- Cs2CdSe2 (cesium cadmium selenide) (space group Ibam): HSE06 under pressure (with r2SCAN+rVV10's cells and pressures) HSE06 minimum direct gap deformation potential dE_g^dir/d ln V -3.38 eV
- Li3PS4 (space group P-43m): HSE06 calculated band gap E_g 4.20 eV
- Ti-V-Ga compound Ti5VGa2 (space group Pm): PBEsol crystal density 5.85 g/cm^3, density of states at the Fermi energy 1.46 per eV per atom
- cubic UBaO3: r2SCAN net spin moment 0.40 Bohr magnetons per atom
- ordered Cs0.5K0.5SCN (space group P1): r2SCAN formation energy per atom -0.51 eV per atom
- Rb3BO3 (space group P-62m): rev-vdW-DF2 formation energy per atom -1.70 eV per atom
- KVMoF6 (potassium vanadium molybdenum fluoride) (space group Cm), transition: Curie: r2SCAN+U fit to orders mean-field Curie temperature from energy mapping 243 K
- La8Ru3I4 (space group R-3m): PBEsol net spin moment 0.00 Bohr magnetons per atom
- Sr-Ca-Ir compound Sr2CaIr3 (space group P63/mmc): r2SCAN crystal density 10.14 g/cm^3, E_compound − E_competing phases 204 meV atom⁻¹, atomization energy per atom 4.71 eV per atom, density of states at the Fermi energy 0.57 per eV per atom
- ZnScPO (space group R-3m): r2SCAN+rVV10 volume per atom 14.5 Å³/atom
- BaSrVO4 (barium strontium vanadium oxide) (space group P4/nmm), transition: Néel: r2SCAN+U fit to orders mean-field Néel temperature T_N from energy mapping 206 K, Curie-Weiss temperature from energy mapping -238 K, width of the magnon spectrum from mapping the energies of magnetic orders onto a spin model 107 meV, magnon velocity v_m by energy-mapping analysis 45.2 km/s
- Si2H3 (space group Cmce): PBE crystal density 1.11 g/cm^3, E_compound − E_competing phases 14 meV atom⁻¹, atomization energy per atom 3.17 eV per atom
- Dy2O2BrCl (space group P4/nmm): PBE (remark: 4f moments left out) net spin moment 0.00 Bohr magnetons per atom
- Cu3Tl4O4Br2 (space group P4/mmm): r2SCAN+rVV10 volume per atom 20.8 Å³/atom
- K2NiF5 (potassium nickel fluoride) (space group P4/mmm): PET-OMat, harmonic (on a structure that the potential relaxed and DFT didn't) frequency of the softest zone-centre optic mode with a machine-learning interatomic potential (negative when imaginary) 83 cm⁻¹, ML-potential frequency of the top Gamma-point phonon excluding the LO shift 559 cm⁻¹, MLIP-predicted frequency of the softest cell-doubling mode (negative for an unstable mode) 15 cm⁻¹, largest imaginary phonon frequency from a machine-learning potential (given as negative, 0 if none) 0 cm⁻¹, upper limit of the phonon spectrum predicted by an ML potential 593 cm⁻¹, mean phonon frequency ⟨ω⟩ (MLIP) 232 cm⁻¹
- V-Au compound VAu2 (space group P6/mmm): PBE formation energy per atom 0.10 eV per atom
- AgAuS (space group Cmcm): a learned potential energy difference E_alt − E_crystal for the most stable alternative structure found by a search (both relaxed solely with a machine-learning potential) -19 meV atom⁻¹
- LaHfN3 (lanthanum hafnium nitride) (space group Amm2): the learned potential PET-MAD, at its own relaxed structure and not DFT's equilibrium volume predicted by a machine-learned interatomic potential 13.80 Å³/atom, MLIP formation energy (MLIP-relaxed structures) -1.340 eV per atom, energy relative to competing phases from a machine-learning potential at its own optimized geometries 207 meV atom⁻¹
- BaTeO3 (space group P21/m): r2SCAN calculated direct band gap 3.20 eV; vs experiment: smallest direct gap = 3.8 eV (powder, diffuse reflectance)
- ordered Cs0.75Rb0.25Te (space group Pm): HSE06 calculated direct band gap 1.89 eV
- Rb2CuFeCl6 (space group R-3m): r2SCAN+rVV10 net spin moment 0.00 Bohr magnetons per atom
- Li2Ga2PbSn (space group P63mc): PBE crystal density 5.79 g/cm^3, E_compound − E_competing phases 46 meV atom⁻¹, atomization energy per atom 2.61 eV per atom, density of states at the Fermi energy 0.164 per eV per atom
- Cs2AgLaCl6 (space group Fm-3m): r2SCAN ion-clamped dielectric constant (r²SCAN) 2.99
- Na5AuSb2 (sodium gold antimonide) (space group Pmma): r2SCAN+rVV10 compression modulus 25 GPa